DFT results

Within PBEsol, Pb6SSe3Te2 in P3m1 is found to have an atomic volume of 29.4 Å^3/atom.
Within PET-MAD-S 1.6 (machine-learned potential), intermetallic Hf4InAl in Cmmm is found to have an atomic volume of 21.0 Å^3/atom.
As measured, C6H4S4 (P21/c) has a volume of 14.38 Å³/atom (290 K, diffraction). monoclinic tetrathiafulvalene (C6H4S4) was studied in PET-MAD-S 1.6+D3(BJ) (machine-learned potential), where its atomic volume equals 13.2 Å^3/atom.
Within r2SCAN+rVV10, the vanadium cadmium oxide V4Cd5O12 in C2/c is found to have an atomic volume of 12.3 Å^3/atom.
PbMo6C3Ge4 in R3m was studied in r2SCAN, where its atomic volume equals 15.5 Å^3/atom.
Y2C3N6 in C2/m was studied in PBEsol, where its atomic volume equals 12.5 Å^3/atom.
Within PET-MAD-S 1.6 (machine-learned potential), intermetallic Ta3W2Mo3 in Imm2 ((010)-plane biaxial strain: +1%) is found to have an atomic volume of 16.8 Å^3/atom.
the lead beryllium zinc selenide PbBeZnSe3 in P3m1 was studied in HSE06, where its atomic volume equals 25.0 Å^3/atom.
Within r2SCAN, InGaPSb in P3m1 is found to have an atomic volume of 27.4 Å^3/atom.
VPt2S2Se4 in P-3m1 (no spin) was studied in r2SCAN+D3(BJ), where its atomic volume equals 20.2 Å^3/atom.
In the lab, unstrained TaNi3 (Pmmn) shows a volume of 12.22 Å³/atom (diffraction). Within SevenNet-l3i5 (machine-learned potential), TaNi3 in Pmmn (-1% uniaxial strain along [100]) is found to have an atomic volume of 12.3 Å^3/atom.
Within MACE-MPA-0 (machine-learned potential), the scandium iron aluminum carbide Sc2FeAlC in P4/mmm (P = 12 GPa) is found to have an atomic volume of 13.8 Å^3/atom.